Cu₃AgIn₃Sn (Pmm2, #25)
functional: PET-MAD-S 1.6 (machine-learned potential)
mean atomic volume: 18.5 Å³/atom

rock-salt UBi
functional: HSE06
mean atomic volume: 34.6 Å³/atom
measured: volume = 32.22 Å³/atom (diffraction)

YH₂Cl (P6/mmm, #191)
functional: PBEsol
mean atomic volume: 16.3 Å³/atom

TiCu₂Ni₃ (Imm2, #44)
functional: PBEsol
mean atomic volume: 11.7 Å³/atom

CrRh₈ (I4/mmm, #139)
functional: MACE-MPA-0 (machine-learned potential)
mean atomic volume: 14.0 Å³/atom

LaAgInGa (F-43m, #216)
functional: MACE-MPA-0 (machine-learned potential)
mean atomic volume: 23.4 Å³/atom

In4NPAs2 (Pmm2)
functional: PBEsol
mean atomic volume: 23.7 Å³/atom

Mn₇AsP₃ (P-6m2, #187)
functional: r²SCAN
mean atomic volume: 13.1 Å³/atom

BeHgZn₂S₄ (R3m, #160)
functional: HSE06
mean atomic volume: 19.8 Å³/atom

PbAl₂S₄ (P4/nbm, #125)
functional: HSE06
mean atomic volume: 23.2 Å³/atom

Ni3Pd5Se8 (C2/m)
functional: PBEsol
mean atomic volume: 16.9 Å³/atom

CrRh₃ (I4/mmm, #139)
functional: PBEsol
mean atomic volume: 13.1 Å³/atom

Hg₂SiGeO₆ (R-3, #148)
functional: PBEsol+D3
mean atomic volume: 10.1 Å³/atom

MnCo (P-3m1, #164)
functional: MEAM (force field)
mean atomic volume: 11.6 Å³/atom

Ta₃NbAs₄Se₄ (C2, #5)
functional: PBEsol
mean atomic volume: 18.4 Å³/atom

NaRaAgAs₂ (F222, #22)
functional: PET-MAD-S 1.6 (machine-learned potential)
mean atomic volume: 25.7 Å³/atom

Ta8CuAuGa2 (P422)
functional: PBEsol
mean atomic volume: 16.7 Å³/atom

Sr₂ZnSb₂ (Cmc2₁, #36)
functional: PET-MAD-S 1.6 (machine-learned potential)
mean atomic volume: 32.1 Å³/atom

La₂PtAs (Cmcm, #63)
functional: PBEsol
mean atomic volume: 26.5 Å³/atom

wolframite-type MgMoO₄ (P2/c, #13)
functional: PBEsol
mean atomic volume: 10.8 Å³/atom
measured: MgMoO4 (C2/m): volume = 13.23 Å³/atom (293 K, diffraction)

Rh₄Co (I4/m, #87)
functional: SevenNet-0 (machine-learned potential)
mean atomic volume: 13.6 Å³/atom

Cr₃OsS₄ (P-1, #2)
functional: r²SCAN
mean atomic volume: 13.9 Å³/atom

WIr₂Al (P4/mmm, #123)
functional: PBEsol
mean atomic volume: 14.0 Å³/atom

InAl₃As₃P (Pm, #6)
functional: PBEsol
mean atomic volume: 23.4 Å³/atom

Mg₅LaY₂ (Fmmm, #69)
functional: PBEsol
mean atomic volume: 26.2 Å³/atom

Cu₂HgSiS₄ (I-42m, #121)
functional: PET-OMAD-S (machine-learned potential)
mean atomic volume: 18.7 Å³/atom

ilmenite-type NaMnCl₃
functional: r²SCAN
mean atomic volume: 23.2 Å³/atom
measured: volume = 23.36 Å³/atom (diffraction)

LaBi₂Sc₃O₉ (Cm, #8)
functional: SevenNet-0+D3(BJ) (machine-learned potential)
mean atomic volume: 13.5 Å³/atom

Sc4CPb2 (I4/mmm)
functional: HSE06
mean atomic volume: 21.5 Å³/atom

Ni₆AuZn₅ (P2/m, #10)
functional: PBEsol
mean atomic volume: 11.9 Å³/atom

SnAs₂Te₄ (C2/m, #12)
functional: r²SCAN+rVV10
mean atomic volume: 29.2 Å³/atom

TiBr₂I (Cmcm, #63)
functional: rev-vdW-DF2
mean atomic volume: 30.3 Å³/atom